Simulation summary

With DFT-HSE06, we obtain for Na<sub>2</sub>LiAlH<sub>6</sub> [Fm-3m] a calculated minimum direct band gap of 3.90 eV.
With DFT-HSE06, we obtain for Rb<sub>2</sub>SnO<sub>2</sub> [P2<sub>1</sub>2<sub>1</sub>2<sub>1</sub>] a calculated E<sub>gap</sub> of 3.08 eV.
With r2SCAN+rVV10, we obtain for Bi<sub>2</sub>IBr [C2/m] a ρ of 6.81 g/cm^3, a formation energy ΔE<sub>cp</sub> relative to the most competing phases of 19 meV atom⁻¹ and a cohesive energy (E<sub>coh</sub>) of 2.43 eV atom⁻¹.
Calculations on the (112) facet of PrNi<sub>2</sub>Si<sub>2</sub> [I4/mmm] (without spin polarization) with DFT-r2SCAN yield a surface energy of 1.60 J m⁻².
With DFT-HSE06, we obtain for CsPdSe<sub>2</sub> [C2/m] a calculated minimum direct band gap of 1.74 eV.
Calculations on AgMgF<sub>3</sub> [R-3c] with r2SCAN+rVV10 yield an E<sub>f</sub> of -2.80 eV atom⁻¹.
Calculations on AgBiP<sub>2</sub>Se<sub>6</sub> [R3] with DFT-HSE06 yield a calculated E<sub>gap</sub> of 2.36 eV. In experiments on AgBiP2Se6 (R-3), the band gap is 1.6 eV (an indirect gap, at 20 K, by optical transmission, on a thin flake).
Calculations on KNbB<sub>2</sub>O<sub>6</sub> [Cm] with r2SCAN+rVV10 yield a ρ of 3.04 g/cm^3, a formation energy ΔE<sub>cp</sub> relative to the most competing phases of 39 meV atom⁻¹ and a cohesive energy (E<sub>coh</sub>) of 6.45 eV atom⁻¹.
Calculations on BaZn<sub>2</sub>S<sub>3</sub> [P-4m2] with DFT-r2SCAN yield a ρ of 4.51 g/cm^3 and a cohesive energy (E<sub>coh</sub>) of 3.69 eV atom⁻¹.
Calculations on Cs<sub>2</sub>CuScCl<sub>6</sub> [Fm-3m] with r2SCAN+rVV10 yield an E<sub>f</sub> of -2.13 eV atom⁻¹.
Calculations on Au2GeS3 [Cmc21] with DFT-HSE06 yield a calculated E<sub>gap</sub> of 1.78 eV.
Calculations on BaSeS [Cc] with G₀W₀@r2SCAN (with r2SCAN's spin-orbit coupling added) yield a calculated direct QP gap (G₀W₀+SOC) of 2.80 eV and a calculated difference between the direct and fundamental band gaps (G0W0+SOC) of 0.05 eV.
With DFT-PBEsol, we obtain for La<sub>2</sub>CoGaO<sub>6</sub> [R-3] an average volume per atom of 11.2 Å³ per atom.
With r2SCAN+rVV10, we obtain for K2Se3 [Cmc21] an average volume per atom of 29.9 Å³ per atom. In experiments on it, the volume is 30.89 Å³/atom (diffraction).
With DFT-r2SCAN, we obtain for CaHg<sub>2</sub> [P6/mmm] a ρ of 9.69 g/cm^3, a formation energy ΔE<sub>cp</sub> relative to the most competing phases of -37 meV atom⁻¹, a cohesive energy (E<sub>coh</sub>) of 1.53 eV atom⁻¹ and a Fermi-level density of states of 0.42 per eV per atom.
Calculations on TlNbO<sub>3</sub> [C2/c] with r2SCAN, averaged at 300 K yield a direction-averaged hole mass of 1.43 m_e.
Calculations on Rh<sub>2</sub>S [Fm-3m] with DFT-PBEsol yield a ρ of 9.39 g/cm^3 and a Fermi-level density of states of 0.79 per eV per atom.
Calculations on AsI<sub>3</sub> [P6<sub>3</sub>/mmc] with r2SCAN+D4 yield a m<sub>e</sub>* of 1.12 m_e.
Calculations on CaPbPoTe [P4/mmm] with r2SCAN+rVV10 yield an ε<sub>s</sub> of 105.1.
With r2SCAN+U, we obtain for Sr2CoTaO6 [Fm-3m] a bulk modulus B<sub>0</sub> of 191 GPa.
Calculations on BaP<sub>3</sub> [C2/m] with r2SCAN+rVV10 yield a ρ of 3.89 g/cm^3, a formation energy ΔE<sub>cp</sub> relative to the most competing phases of -41 meV atom⁻¹ and a cohesive energy (E<sub>coh</sub>) of 4.07 eV atom⁻¹.
With r2SCAN+rVV10, we obtain for Nb<sub>6</sub>NiPd [Pm-3] an E<sub>f</sub> of -0.11 eV atom⁻¹.
Calculations on chalcopyrite BeCN2 [I-42d] with DFT-r2SCAN yield an ion-clamped dielectric constant of 4.60, a lowest optical phonon frequency at Γ of 628 cm-1, a max. Gamma-point phonon frequency (incl. LO/TO splitting) of 1252 cm-1 and a Pekar factor 1/ε<sub>∞</sub> − 1/ε_0 of 0.0752.
Calculations on AgTaF6 [R-3] with DFT-r2SCAN yield an E<sub>f</sub> of -2.96 eV atom⁻¹.